Computed values

| formula | space group | case | functional | remark | result | observed |
|---|---|---|---|---|---|---|
| LiGaO2 | Pna21 | - | optB86b-vdW | - | volume 10.9 Å3/atom | volume 10.75 Å³/atom (diffraction) |
| orthorhombic NaGe₃P₃ | Pmc2₁, orthorhombic | - | vdW-DF3-opt2 | - | volume 22.4 Å3/atom | volume 22.51 Å³/atom (93 K, diffraction) |
| M'-YTaO₄ | P2/c, monoclinic | - | LDA | - | volume 11.7 Å3/atom | volume 12.21 Å³/atom (diffraction) |
| monoclinic Bi₂MoO₆ | P2₁/c, monoclinic | - | PBE0 | - | volume 15.4 Å3/atom | Bi2MoO6 (Pca21): volume 13.64 Å³/atom (diffraction) |
| Rb4Ge(P2Se6)2 | Pca21 | - | PBEsol | - | volume 29.8 Å3/atom | volume 30.18 Å³/atom (293 K, diffraction) |
| monoclinic KCu₃S₂ | C2/m, monoclinic | - | PBEsol | - | volume 17.2 Å3/atom | volume 18.23 Å³/atom (diffraction) |
| cubic CoSe₂ | - | - | PBEsol | - | lattice parameter a 5.730 angstrom | a = 5.85 Å (C2 (pyrite type)) |
| orthorhombic PtGe | - | - | PBEsol | - | formation energy -0.51 eV per atom | formation enthalpy -0.4705 eV/atom (direct synthesis calorimetry) |
| CdI2-type TiTe₂ | - | - | BLYP | it relaxed far from the starting structure | lattice parameter a 3.905 angstrom; lattice constant c 13.143 angstrom | a = 3.777, c = 6.498 Å (CdI2 type, X-ray diffraction) |
| tetragonal LuAu₂ | I4/mmm, tetragonal | - | HSE06+D3 | - | formation energy -0.90 eV per atom | - |
| orthorhombic CoB | Pnma, orthorhombic | - | MS2 | - | volume 7.6 Å3/atom | volume 7.86 Å³/atom (diffraction) |
| tetragonal InPS₄ | I4̄, tetragonal | structure relaxed at the r²SCAN level | B3LYP | - | calculated electronic band gap 3.78 eV | band gap 3.44 eV |
| hexagonal W₅B₂₁ | P6₃/m, hexagonal | - | revPBE+D3 | - | volume 8.3 Å3/atom | - |
| orthorhombic CsGdHgSe₃ | Cmcm, orthorhombic | - | r2SCANh | in its own antiferromagnetic order | net magnetic moment μ 0.00 μB/atom | - |
| hexagonal Gd₅Si₃ | P6₃/mcm, hexagonal | - | PBEsol | - | net magnetic moment μ 4.67 μB/atom | - |
| body-centered orthorhombic BeH₂ | - | - | r2SCAN+D3 | - | C33 98.4 GPa; C44 34.5 GPa; C66 27.2 GPa | - |
| beta-LiAl | Fd3̄m, cubic | - | RPBE | - | lattice parameter a 6.414 angstrom | a = 6.37 Å (δ, cubic) |
| tetragonal Nb₅Ge₃ | - | - | BLYP | - | volume 17.6 Å3/atom | - |
| orthorhombic CaZn₂ | Imma, orthorhombic | - | optB88-vdW | - | C33 69.5 GPa; C44 21.5 GPa; C66 15.8 GPa | - |
| Ni3Ti-type TiPd₃ | - | - | BEEF-vdW | - | formation energy -0.60 eV per atom | formation enthalpy -260 kJ/mol |
| cubic Ce₃Pd₃Bi₄ | I4̄3d, cubic | - | r²SCAN | - | longitudinal velocity of sound 3.19 km/s; transverse speed of sound 1.57 km/s; Debye temperature 178 K | - |
| orthorhombic FeOCl | Pmmn, orthorhombic | - | PBE+D3 | D3 may have made this false | isotropic shear modulus 21.6 GPa; isotropic modulus of elasticity E 53.9 GPa; orientation-averaged Poisson's ratio 0.246; C11 122 GPa; C12 51.2 GPa; C13 11.9 GPa | - |
| lanthanum orthoferrite (LaFeO₃) | - | DFT+U geometry obtained with the r2SCAN functional | CAM-B3LYP | - | calculated electronic band gap 6.73 eV | - |
| cubic GdAl₂ | Fd3̄m, cubic | - | r2SCAN+D4 | - | formation energy -0.57 eV per atom | - |
| trippkeite (CuAs₂O₄) | - | - | r2SCAN+U | - | C33 168 GPa; C44 18.2 GPa; C66 26.9 GPa | - |
| RbPSe6 | Pca21 | - | BLYP | it relaxed far from the starting structure | lattice parameter a 12.974 angstrom; b 10.969 angstrom; lattice constant c 13.008 angstrom | a = 11.776, b = 6.858, c = 11.46 Å (293 K, diffraction, on the paper's own axes) |
| BaPd(IO3)4 | P1 | - | HSEsol | - | volume 16.1 Å3/atom | volume 16.60 Å³/atom (293 K, diffraction) |
| tetragonal Ba₃InS₄Cl | I4/mcm, tetragonal | - | rVV10 | - | formation energy -1.93 eV per atom | - |
| alpha-BeSO₄ | - | - | revTPSS | - | volume 12.2 Å3/atom | volume 11.59 Å³/atom (diffraction) |
| hexagonal Hg₃AsS₄Cl | P6₃mc, hexagonal | - | rev-vdW-DF2 | - | formation energy -0.27 eV per atom | - |
| orthorhombic Cr₇C₃ | - | - | r2SCAN+D3 | - | local spin moment on Cr 1.03 Bohr magnetons | - |
| monazite EuPO₄ | - | - | vdW-DF3-opt2 | - | lattice parameter a 6.388 angstrom; b 6.923 angstrom; lattice constant c 8.076 angstrom; ∠(a, c) 126.36 ° | b = 6.862 Å (diffraction, on the paper's own axes) |